With PBE, we obtain for BaLaTi2O6 in P4/mmm a density of 6.13 g/cm³, an energy above competing phases of -20 meV/atom, a cohesive energy of 6.73 eV/atom and a states at Fermi level of 0.29 per eV per atom. With r2SCAN, we obtain for RbCaPd4Tl2 in P2/m a density of 7.76 g/cm³, an energy above competing phases of 97 meV/atom, a cohesive energy of 3.24 eV/atom and a states at Fermi level of 0.37 per eV per atom. With r2SCAN, we obtain for Lu4ZrTl3 in I4/mcm a formation energy of -0.34 eV per atom. Calculations on MgBeH4 in I-4 with r2SCAN yield a density of 0.93 g/cm³, an energy above competing phases of 35 meV/atom and a cohesive energy of 2.62 eV/atom. With r2SCAN, we obtain for Na3BO3 in P-1, no. 2 an energy above competing phases of 19 meV/atom. With r2SCAN, we obtain for Al3Y2Li in P6_3/mmc, no. 194 a net magnetic moment of 0.00 μB per atom. Calculations on BaOsIr5P2 in P4/mmm with PBE yield a volume of 17.5 Å³ per atom. Calculations on SnOs5ZrHf3 in R-3m, no. 166 with r2SCAN yield a density of 16.50 g/cm³, an energy above competing phases of 10 meV/atom and a cohesive energy of 7.45 eV/atom. With PBE+U, we obtain for V4Mn3LaO12 in C2/m, no. 12 a density of 5.34 g/cm³ and a states at Fermi level of 0.06 per eV per atom. With r2SCAN+rVV10, we obtain for Ta2Pb5O8I4 in P1, no. 1 a formation energy of -1.81 eV per atom. With HSE06, we obtain for TiFe3O6 in P1, no. 1 a band gap by HSE06 of 1.41 eV. With HSE06 with spin-orbit coupling, we obtain for BiLuNa2S4 in I-4m2, no. 119 an excess of the least direct gap over the band gap by HSE06 with spin-orbit coupling of 0.02 eV and a narrowing of HSE06's band gap by spin-orbit coupling of 1.08 eV. With HSE06, we obtain for Rb2SrGe4 in R3m a formation energy of -0.27 eV per atom. With r2SCAN, we obtain for LiCH3 in I-43m, no. 217 a net magnetic moment of 0.00 μB per atom. With r2SCAN, we obtain for LiHf3H8 in Pm-3m a net magnetic moment of 0.00 μB per atom. Calculations on Ti3FeO8 in Cmmm, no. 65 with r2SCAN+U yield a formation energy of -2.76 eV per atom. With r2SCAN, we obtain for GaPtGd in Pnma, no. 62 a formation energy of -1.15 eV per atom. With r2SCAN+rVV10, we obtain for WS3 in P2_1/m, no. 11 a net magnetic moment of 0.00 μB per atom. With r2SCAN, we obtain for W4FeSi2B in I4/mcm a density of 13.83 g/cm³, a cohesive energy of 6.70 eV/atom and a states at Fermi level of 0.51 per eV per atom. With r2SCAN+rVV10, we obtain for spinel Y2CdSe4 in Fd-3m a shear modulus of 19 GPa and a Young's modulus of 51 GPa. Measurements on Ni3Zr (P63/mmc) find a volume of 13.27 Å³/atom (diffraction). With r2SCAN, we obtain for Ni3Zr in Pm-3m, no. 221 (no spin) a volume of 12.8 Å³ per atom. Calculations on RhFeCa2O6 in P2_1/c, no. 14 with r2SCAN+U (remark: the magnetic order is undecided) yield a net magnetic moment of 0.00 μB per atom. With r2SCAN+rVV10, we obtain for Tc3Nb3Na2Te6 in Pm, no. 6 a volume of 24.6 Å³ per atom. With r2SCAN+rVV10, we obtain for LuOBr in Pnma, no. 62 a formation energy of -2.96 eV per atom.